With r²SCAN, we obtain for FeSi₁₆C₁₅ (No. 8) a V/N of 11 Å³ per atom. Calculations on PbCo₄Th (No. 119) with r²SCAN yield a V/N of 16 Å³ per atom. Calculations on CoNiBeSi (P21) with r²SCAN yield a V/N of 10 Å³ per atom. Calculations on HfMgO₃ (No. 185) with r²SCAN yield a V/N of 11 Å³ per atom. Calculations on Ra5Nb10O19 (I4/mmm) with r²SCAN yield a V/N of 14 Å³ per atom. Calculations on TaNiLaSrO₆ (No. 7) with r2SCAN+U yield a V/N of 13 Å³ per atom. With r²SCAN, we obtain for Ni7Si (P4/mmm) a V/N of 10 Å³ per atom. Calculations on NbGaSi₂₂O₄₈ (No. 1) with r2SCAN+rVV10 yield a V/N of 13 Å³ per atom. Calculations on NbSbO₅ (No. 9) with r2SCAN+rVV10 yield a V/N of 12 Å³ per atom. Calculations on Ge₂TeI₂ (No. 166) with rev-vdW-DF2 yield a V/N of 32 Å³ per atom. With r²SCAN, we obtain for LiNiSn (Pnma) a V/N of 17 Å³ per atom. With r²SCAN, we obtain for CeBaO₃ (No. 74) a V/N of 17 Å³ per atom. As measured, CeBaO3 (Pnma) has a volume of 17.01 Å³/atom (diffraction). Calculations on AgGe₁₀O₁₆ (No. 5) with r²SCAN yield a V/N of 12 Å³ per atom. With r2SCAN+rVV10, we obtain for Sc₂NCl₂ (No. 166) a V/N of 17 Å³ per atom. Calculations on Al₈Sc₂Mg₃Te₈S₁₀ (No. 10) with HSE06+D3 yield a V/N of 24 Å³ per atom. Calculations on norbergite-type Al₃BO₆ with r²SCAN yield a V/N of 8 Å³ per atom. Calculations on Be₂RaAs₂ (No. 139) with r2SCANh yield a V/N of 21 Å³ per atom. Calculations on Sn₇Ti₈CuF₄₈ (No. 123) with r²SCAN yield a V/N of 19 Å³ per atom. With r2SCAN+U, we obtain for Sr₄TiGeV₂O₁₂ (No. 123) a V/N of 12 Å³ per atom. With r2SCAN+U, we obtain for RhFe₃Mg₂O₈ (No. 166) a V/N of 11 Å³ per atom. Calculations on ordered CuBSe₀.₅S₁.₅ (No. 5) with r²SCAN yield a V/N of 15 Å³ per atom. Calculations on In₂MgSe₂S₂ (No. 74) with r2SCAN+rVV10 yield a V/N of 24 Å³ per atom. With r²SCAN, we obtain for Ni₃Fe₂Sr (No. 191) a V/N of 15 Å³ per atom. With r2SCAN+rVV10, we obtain for CsGe₆Nb₂₄Te₂₄ (No. 10) a V/N of 27 Å³ per atom. With HSE06+D3, we obtain for SiS₂ (No. 137) a V/N of 20 Å³ per atom. Experiment gives SiS2 (I-42d) a volume of 21.34 Å³/atom (diffraction). With r²SCAN, we obtain for YWO4 (P2/c) a V/N of 12 Å³ per atom. With r²SCAN, we obtain for β-ZnP₂ (no spin) a V/N of 20 Å³ per atom. When ZnP2 (P41212) is measured, the volume is 19.99 Å³/atom (diffraction). With r²SCAN, we obtain for La₃Sb₂Se₃ (No. 11) a V/N of 31 Å³ per atom. With r²SCAN, we obtain for V2GeAs3 (Cm) a V/N of 16 Å³ per atom. With HSE06, we obtain for SnSrSi₅N₈ (No. 31) a V/N of 12 Å³ per atom. Calculations on SrHgO2 (R-3m) with r²SCAN yield a V/N of 20 Å³ per atom. In experiments on SrHgO2 (P3221), the volume is 20.14 Å³/atom (diffraction). Calculations on Ru₆Nb₇B₈ (No. 71) with r²SCAN yield a V/N of 12 Å³ per atom.